Calculated properties

ZnAl₂GeO₆ (space group P3̄m1)
functional: r2SCAN0
calculated smallest valence-to-conduction band gap at the same k-point: 1.652 eV

InGa₂Al₂P₅ (space group I4̄m2), in the InGa₂Al₂As₅ lattice
functional: HSE12s
calculated smallest valence-to-conduction band gap at the same k-point: 1.867 eV

GaBr₂I (space group C2/m), at 1 gigapascals
functional: GLLB-SC
calculated smallest valence-to-conduction band gap at the same k-point: 4.514 eV

beryllia (space group P4₂/mnm)
functional: CAM-B3LYP
calculated smallest valence-to-conduction band gap at the same k-point: 12.64 eV
measured: BeO (P63mc): band gap 10.4 eV

Rb2NaAgTiS4 (space group C222), on the lattice of Rb2NaAgTiSe4
functional: DD-r2SCANH
calculated smallest valence-to-conduction band gap at the same k-point: 4.106 eV

Ga₄P₃Sb (space group I4̄2m)
functional: N12
calculated smallest valence-to-conduction band gap at the same k-point: 1.133 eV

10H-zinc sulphide, under biaxial strain of +0.75% in the (112̄0) plane
functional: HSE06
calculated smallest valence-to-conduction band gap at the same k-point: 3.308 eV
measured: unstrained ZnS (sphalerite, F-43m): band gap 3.6 eV

HfSeH₂ (space group R3̄m), under biaxial strain of -1% in the (0001) plane
functional: rVV10
calculated smallest valence-to-conduction band gap at the same k-point: 0.961 eV

bismuth sulfide bromide (space group P2₁/m)
functional: HSE06+D3
calculated smallest valence-to-conduction band gap at the same k-point: 2.688 eV
measured: BiSBr (Pnma): smallest direct gap 1.97 eV (nanostructure, diffuse reflectance)

AgIn₅Se₈ (space group P4̄2m)
functional: HSE06
calculated smallest valence-to-conduction band gap at the same k-point: 1.319 eV
measured: band gap 1.1 eV (polycrystal, UV-vis absorption edge)

germania (space group Pbca)
functional: HSE12
calculated smallest valence-to-conduction band gap at the same k-point: 4.766 eV
measured: GeO2 (rutile, P42/mnm): band gap 4.6 eV (single crystal, spectroscopic ellipsometry)

Al3P2As (space group I-4m2), +1% biaxial strain in the (001) plane
functional: Hartree-Fock
calculated smallest valence-to-conduction band gap at the same k-point: 8.288 eV

scheelite hafnium germanate, under biaxial strain of -1.2% in the (001) plane
functional: DD-RSH-CAM+SOC
calculated smallest valence-to-conduction band gap at the same k-point: 7.961 eV

zinc telluride (space group P6₄22)
functional: HSEsol
calculated smallest valence-to-conduction band gap at the same k-point: 1.231 eV
measured: ZnTe (F-43m): band gap 2.26 eV

FrKBr₂ (space group R3̄m), in the FrKCl₂ lattice
functional: revPBE0+SOC
calculated smallest valence-to-conduction band gap at the same k-point: 6.068 eV

Mg₃STe₂ (space group P3̄m1), under biaxial strain of +1% in the (101̄0) plane
functional: HSE06
calculated smallest valence-to-conduction band gap at the same k-point: 1.882 eV
energy relative to the unstrained structure: 1.625 meV atom⁻¹
mean in-plane stress σ_∥ (positive = tensile): 1.110 GPa

CdGa2O4 (space group P-42m), +1.2% biaxial strain in the (001) plane
functional: HSE06
calculated smallest valence-to-conduction band gap at the same k-point: 3.114 eV
measured: unstrained CdGa2O4 (Fd-3m): band gap 3.5 eV (powder, diffuse reflectance)

Li3NbO4 (space group I4/mmm), -0.75% biaxial strain in the (110) plane
functional: PBEsol
calculated smallest valence-to-conduction band gap at the same k-point: 1.180 eV

K₄SSe (space group P4/mmm)
functional: B1WC
calculated smallest valence-to-conduction band gap at the same k-point: 3.200 eV

Zr₂TaNb₅S₁₂ (space group P1)
functional: DD-RSH-CAM
calculated smallest valence-to-conduction band gap at the same k-point: 0.981 eV

SnGe₃Si₆ (space group I4̄m2), ε = -3% along [110], all other strain components zero
functional: PBE0
calculated smallest valence-to-conduction band gap at the same k-point: 1.413 eV
energy relative to the unstrained structure: 9.141 meV atom⁻¹
uniaxial stress (tension positive): -4.461 GPa

calcium orthostannate (space group P2₁/m), at 4 gigapascals
functional: PBEsol
calculated smallest valence-to-conduction band gap at the same k-point: 2.544 eV
measured: Ca2SnO4 (Pbam) at ambient pressure: band gap 5.05 eV

Cs₂LaBiS₄ (space group P2/m), in the Rb₂LaBiS₄ lattice
functional: HSE06
calculated smallest valence-to-conduction band gap at the same k-point: 2.918 eV

SnHfO₃ (space group R3m)
functional: WC
calculated smallest valence-to-conduction band gap at the same k-point: 2.717 eV

beta-Al2TiO5 (space group Cmcm)
functional: DD-r2SCANH
calculated smallest valence-to-conduction band gap at the same k-point: 6.181 eV

NaBiHf₂O₆ (space group Imm2)
functional: HSE06
calculated smallest valence-to-conduction band gap at the same k-point: 4.472 eV

LaAuTe2 (space group C2/m)
functional: HSE06
calculated smallest valence-to-conduction band gap at the same k-point: 1.522 eV

AgGa₄AlSe₈ (space group P4̄2m)
functional: HSE06
calculated smallest valence-to-conduction band gap at the same k-point: 1.721 eV
directionally averaged hole effective mass (harmonic mean): 0.856 mₑ

beta-tellurium trioxide, ε = +3% along [0001], all other strain components zero
functional: HSE06
calculated smallest valence-to-conduction band gap at the same k-point: 2.491 eV

ScAlN₂ (space group P4/nmm)
functional: LMBJ
calculated smallest valence-to-conduction band gap at the same k-point: 1.230 eV

Sc₃GaN₄ (space group Pmmn), in the Sc₃InN₄ lattice
functional: AM05
calculated smallest valence-to-conduction band gap at the same k-point: 0.425 eV

AlInSi₂S₆ (space group Cm), uniaxially strained by +2.4% along [100]
functional: r2SCAN+D3(BJ)
calculated smallest valence-to-conduction band gap at the same k-point: 1.950 eV